Simulation summary

alpha-quartz silica, biaxially strained by +3% in the (0001) plane / r²SCAN+D3(BJ)-ATM (remark: without LO-TO splitting) / maximum zone-center phonon frequency (no LO-TO splitting) 1166 1/cm [experiment: unstrained SiO2 (P3221): highest zone-centre phonon 1157 cm⁻¹ (1.5 K, infrared reflectivity fit)]
tetragonal tantalum disilicide (space group I4/mmm), same cell size and shape as ZrSi2 / PET-OMAD-S (machine-learned potential) (remark: without LO-TO splitting) / maximum zone-center phonon frequency (no LO-TO splitting) 260 1/cm